W2NiLi2O8 [P-1], -1.5% biaxial strain in the (010) plane
functional: PBE
largest local spin magnetic moment μ_spin: 1.627 Bohr magnetons
lab value: unstrained W2NiLi2O8 (triclinic, P-1): ordered moment 1.8 μB (for Ni, 1.5 K, neutron powder diffraction)

SnMg2Se6S, sheet
functional: PBE
average nearest-neighbour interatomic distance: 2.525 Å
vertical distance between the top and bottom atoms: 3.791 Å
lattice constant a: 6.988 Å
average distance from the Sn site to its 4 nearest neighbors: 2.533 Å

NbZrCN [P4/mmm]
functional: PBE
mean atomic volume: 11.7 Å^3/atom

GaIn3Te4 [I422], at 0.5 GPa
functional: PBE
mean atomic volume: 31.3 Å^3/atom

SnPt6Si2 [P-62m]
functional: PBEsol
mean atomic volume: 15.5 Å^3/atom

MoTiN2 [Cc], +1.5% biaxial strain in the (100) plane
functional: PET-OMat-S (machine-learned potential)
mean atomic volume: 10.2 Å^3/atom

LaFe3Sn2 [P6/mmm], +1.6% biaxial strain in the (0001) plane
functional: RPBE
D(E) averaged from about 0.2 eV below to about 0.2 eV above EF: 0.925 states/eV per atom
spin polarization near the Fermi level: -16.15 %
largest local spin magnetic moment μ_spin: 2.398 Bohr magnetons

AlGa2AsSb2 [P3m1], +1.5% biaxial strain in the (0001) plane
functional: PBEsol
frequency of the lowest Γ-point optical mode (negative values denote imaginary frequencies): 41.12 1/cm